Simulation summary

| Formula | Space group | System | Method | Result | measured |
|---|---|---|---|---|---|
| wurtzite CdSe | P63mc | - | HSE06 | calculated smallest valence-to-conduction band gap at the same k-point 1.569 eV | band gap 1.74 eV (α, 298 K) |
| KTaF6 | R-3m | - | evGW@r2SCAN | calculated smallest valence-to-conduction band gap at the same k-point 12.46 eV | - |
| ordered Ga₀.₂₅Al₀.₇₅P₀.₅Sb₀.₅ | P4̄m2 | +1% uniaxial strain parallel to [001] | PBEsol | calculated smallest valence-to-conduction band gap at the same k-point 0.747 eV | - |
| 2H-barium nickelate | P6₃/mmc | biaxial ε∥ = +0.75%, (101̄0) plane | HSE06 | calculated smallest valence-to-conduction band gap at the same k-point 3.194 eV | - |
| chalcopyrite beryllium silicon nitride | I4̄2d | - | GW (G₀W₀@r2SCAN) | calculated smallest valence-to-conduction band gap at the same k-point 5.078 eV | - |
| Sr2PtH4 | I4/mmm | - | PBEsol | calculated smallest valence-to-conduction band gap at the same k-point 1.282 eV | - |
| NaBiTi2O6 | Imm2 | on the lattice of NaBiHf2O6 | HSE06 | calculated smallest valence-to-conduction band gap at the same k-point 4.418 eV | unstrained Bi0.5Na0.5TiO3 (rhombohedral perovskite, R3c): band gap 3.07 eV (powder, UV-vis absorption) |
| gamma-silicon nitride | Fd3̄m | - | HSE06 | calculated smallest valence-to-conduction band gap at the same k-point 4.803 eV | band gap 5.05 eV (γ, spinel) |
| La2O3 | R-3c | - | HISS | calculated smallest valence-to-conduction band gap at the same k-point 6.160 eV | La2O3 (C-form, Ia-3): optical gap 5.6 eV (film, onset of strong absorption, UV absorption edge) |
| WScN₃ | R3c | - | DD-r2SCANH | calculated smallest valence-to-conduction band gap at the same k-point 2.394 eV | - |
| GaCdSbS | R3m | (112̄0) biaxial strain, ε∥ = -2.4%, ε⊥ = 0 | r2SCAN | calculated smallest valence-to-conduction band gap at the same k-point 0.575 eV | - |
| Na₂CsP | R3m | - | HSE06 | calculated smallest valence-to-conduction band gap at the same k-point 0.659 eV; orientationally averaged effective hole mass (harmonic average) 0.713 m₀ | - |
| AgNa₄I₅ | Immm | - | HSE06 | calculated smallest valence-to-conduction band gap at the same k-point 3.597 eV | - |
| cesium dichloroiodide | P6₃/mmc | keeping the RbICl₂ lattice | PBEsol | calculated smallest valence-to-conduction band gap at the same k-point 2.305 eV | - |
| HfS | I41md | - | M06-SX | calculated smallest valence-to-conduction band gap at the same k-point 0.585 eV | - |
| zinc blende beryllium sulfide | F4̄3m | - | optB86b-vdW | calculated smallest valence-to-conduction band gap at the same k-point 5.680 eV | - |
| Rb2H2S | C2/c | - | HSE06 | calculated smallest valence-to-conduction band gap at the same k-point 4.457 eV | - |
| As₂S₂Te | R3m | - | r2SCAN+rVV10 | calculated smallest valence-to-conduction band gap at the same k-point 0.954 eV | - |
| MgAgF3 | R-3 | - | DD-RSH-CAM | calculated smallest valence-to-conduction band gap at the same k-point 7.585 eV | - |
| pyrite-type silica | Pa3̄ | at a pressure of 1.5 GPa | PBE0 | calculated smallest valence-to-conduction band gap at the same k-point 7.475 eV | SiO2 (P42/mnm) at ambient pressure: optical gap 8.75 eV (single crystal, 290 K, optical absorption threshold) |
| AlGa₂P₂As | Imm2 | - | GW (G₀W₀@HSE06) | calculated smallest valence-to-conduction band gap at the same k-point 2.634 eV | - |
| Li₂CsAs | R3̄m | - | r2SCANh | calculated smallest valence-to-conduction band gap at the same k-point 1.359 eV | - |
| LuY₂LaO₆ | P3m1 | biaxial ε∥ = -1.5%, (0001) plane | PBEsol | calculated smallest valence-to-conduction band gap at the same k-point 4.106 eV | - |
| CaWO4 | I41/a | +1.5% biaxial strain in the (001) plane, other dimensions held | PBEsol | calculated smallest valence-to-conduction band gap at the same k-point 4.119 eV | - |